Compound, Space group, System, Method, Remark, Result, lab value
Cu-Ni compound CuNi, "P-6m2, no. 187", at 7.5 GPa, DFT-PBE, -, mean atomic volume 11 A^3/atom, -
baddeleyite-type hafnium dioxide, -, "+2% biaxial strain in the (001) plane, other dimensions held", PET-OMat-S (machine-learned potential), -, energy difference ΔE with respect to the unstrained lattice 14.47 meV atom⁻¹; average of the two in-plane principal stresses (tension taken as positive) 9.396 GPa, -
KLaTi2O6, Fm-3m, -, DFT-PBEsol, -, VRH shear modulus G 113.3 GPa; Young's modulus E in the Hill approximation 284.3 GPa; C11 357.0 GPa; C12 111.2 GPa; C44 107.3 GPa, -
TiB2, P6/mmm, at 16 GPa, PET-OMat-S (machine-learned potential), -, mean atomic volume 8 A^3/atom, TiB2 (P6/mmm) at ambient pressure: volume = 8.55 Å³/atom (diffraction)
CuAgO, F-43m, -, rSCAN, doubtful, DOS near E_F (about ±0.2 eV) 0.625 states/eV per atom, -
strontium zirconium tin oxide Sr2ZrSnO6, "Fm-3m, no. 225", -, mBJ, -, calculated VBM–CBM gap 5.5 eV, -
TaSiC2, "P6_3mc, no. 186", -2.25% uniaxial strain along [1-100], DFT-PBEsol, -, cell length a 3.142 Å; c 11.10 Å; crystal density 8.045 g/cm3; average distance from each atom to its closest neighbor 1.939 Å; shortest Ta nearest-neighbour distance 2.030 Å; maximum first-shell Ta–neighbour separation r_max 2.157 Å, -
YZr2Ni3Al3, Ima2, -, DFT-PBE, -, E_form -0.6 eV per atom, -
Hf3Zr4C2N5, "I4mm, no. 107", +0.8% biaxial strain in the (001) plane, DFT-PBEsol, -, DOS near E_F (about ±0.4 eV) 0.266 states/eV per atom; energy difference ΔE with respect to the unstrained lattice 2.761 meV atom⁻¹; average of the two in-plane principal stresses (tension taken as positive) 4.860 GPa, -
γ′-TaCo3, -, "+1.5% biaxial strain in the (110) plane, other dimensions held", DFT-PBEsol, -, average distance from each atom to its closest neighbor 2.543 Å; shortest Ta nearest-neighbour distance 2.543 Å; maximum first-shell Ta–neighbour separation r_max 2.582 Å, -
α-cristobalite silicon dioxide, "P4_12_12, no. 92", -, DFT-PBEsol, without LO-TO splitting, top zone-centre optical mode 1184 1/cm, "highest zone-centre phonon = 1196 cm⁻¹ (powder, infrared spectroscopy)"
Ge2BiGaTe5, "P3m1, no. 156", -, DFT (LDA), -, mean atomic volume 27 A^3/atom, -